Task: estimate the r2SCAN result for scheelite-type ReAgO4.
Answer: V/N 13.9 Å^3/atom
Experimentally, it has a volume of 14.18 Å³/atom (297 K, diffraction).

Q: What does rev-vdW-DF2 give for AlO2H2F (P-1, triclinic)?
A: The V/N is 8.7 Å^3/atom.

Task: estimate the PBE result for rubidium manganese telluride (Rb2Mn5Te6) (F222, orthorhombic).
Answer: V/N 34.4 Å^3/atom

Q: What does r2SCAN+U give for cadmium chromium oxide (CdCr2O7) (R-3c, rhombohedral)?
A: The net spin moment is 0.00 μ_B/atom.

Task: estimate the r2SCAN result for MnO4Se (P21/m, monoclinic).
Answer: D_calc 4.46 g/cm³, energy relative to the most stable decomposition products 126 meV per atom and cohesive energy E_c 4.13 eV/atom
As measured, MnO4Se (α, NiSO4 type, Cmcm) has a density of 4.175 g/cm³ (X-ray density).

Task: estimate the r2SCAN result for VKBr2F (Pnma, orthorhombic).
Answer: net spin moment 0.00 μ_B/atom

Task: estimate the r2SCAN result for UTaN2 (Pnma).
Answer: ΔE_f -1.49 eV/atom

Task: estimate the HSE06 result for Li2Sr2W3O12 (P1).
Answer: V/N 15.0 Å^3/atom

Q: What does PBE give for KFe2N2 (I4/mmm)?
A: The ΔE_f is -0.16 eV/atom.

Q: What does PBE give for double perovskite TaAlSr2O6 (Fm-3m, cubic) (spin polarization neglected)?
A: The compression modulus is 170 GPa.

Task: estimate the r2SCAN result for Ni9Li3BC2 (P-62m, hexagonal).
Answer: ΔE_f -0.08 eV/atom

Q: What does r2SCAN give for MgTiCu2 (Fm-3m)?
A: The net spin moment is 0.00 μ_B/atom.

Task: estimate the r2SCAN+U result for Ni3Fe2O6 (C2/m).
Answer: D_calc 5.83 g/cm³ and energy relative to the most stable decomposition products 72 meV per atom

Task: estimate the r2SCAN result for cerium gadolinium silicide (Ce2GdSi6) (P6/mmm, hexagonal).
Answer: net spin moment 0.00 μ_B/atom

Q: What does r2SCAN give for intermetallic MnFeIr4 (P4/mmm, tetragonal)?
A: The net spin moment is 0.00 μ_B/atom.

Q: What does HSE06 give for BeB2N2 (P3m1, trigonal)?
A: The V/N is 6.4 Å^3/atom.

Q: What does r2SCAN give for Ca2BN2F (P4/nmm, tetragonal)?
A: The ΔE_f is -1.99 eV/atom.

Task: estimate the HSE06 result for chromium tungsten oxide (Cr3WO6) (R3, rhombohedral).
Answer: maximum atomic magnetic moment μ_max 2.52 μ_B and μ_0M 0.00 T

Task: estimate the r2SCAN+U result for monoclinic MnBiO3 (C2/c, monoclinic).
Answer: D_calc 8.41 g/cm³
Experiment gives MnBiO3 (perovskite) a density of 8.43 g/cm³ (from unit-cell volume).

Q: What does r2SCAN+U give for potassium cobalt fluoride (K2CoF6) (Fm-3m, cubic) (remark: the magnetic order is undecided)?
A: The net spin moment is 0.11 μ_B/atom.

Q: What does r2SCAN+U give for sodium bismuth nickel oxide (Na4BiNiO6) (C2, monoclinic)?
A: The D_calc is 5.39 g/cm³ and the energy relative to the most stable decomposition products is 24 meV per atom.

Task: estimate the r2SCAN result for intermetallic Y2MnCo2Ni (C2/m, monoclinic).
Answer: ΔE_f -0.17 eV/atom

Q: What does HSE06 give for cesium manganese sulfide (Cs2Mn3S4) (Ibam, orthorhombic)?
A: The ΔE_f is -1.32 eV/atom.

Task: estimate the r2SCAN result for zirconium telluride (Zr5Te3) (P63/mcm, hexagonal).
Answer: ΔE_f -0.66 eV/atom

Task: estimate the r2SCAN result for barium gallium tin hydride (Ba2GaSn3H) (P3m1, trigonal).
Answer: ΔE_f -0.65 eV/atom

Task: estimate the r2SCAN result for intermetallic Hf5Ir3 (P63/mcm, hexagonal).
Answer: D_calc 16.22 g/cm³, energy relative to the most stable decomposition products 19 meV per atom, cohesive energy E_c 7.50 eV/atom and D(E_F) 0.87 per eV per atom

Task: estimate the r2SCAN+U result for potassium cobalt vanadium oxide (K2CoVO5) (P21, monoclinic).
Answer: maximum atomic magnetic moment μ_max 2.74 μ_B, μ_0M 0.00 T and magnetic energy difference ΔE = E_other − E_FM (lowest-energy other order) -170 meV per magnetic atom

Q: What does PET-MAD corrected by r2SCAN, by heating in classical dynamics give for V2AlBO8 (I-4, tetragonal) (temperature: 800)?
A: The temperature of the first symmetry change of the time-averaged structure in molecular dynamics with a DFT-corrected potential is 125 K.

Q: What does HSE06 give for YBa2BSe5 (P-1, triclinic)?
A: The calculated band gap is 2.29 eV.

Q: What does r2SCAN+rVV10 give for GaSO4F (Cm, monoclinic)?
A: The frequency of the lowest-lying optic mode at the zone centre is 99 cm^-1 and the top of the phonon spectrum at Γ with the LO–TO correction applied is 1223 cm^-1.

Task: estimate the r2SCAN result for intermetallic Ta2RhIrSn2 (I-42d, tetragonal).
Answer: ΔE_f -0.57 eV/atom

Task: estimate the HSE06 result for Ba2TlIO6 (Fm-3m, cubic).
Answer: calculated direct band gap 3.21 eV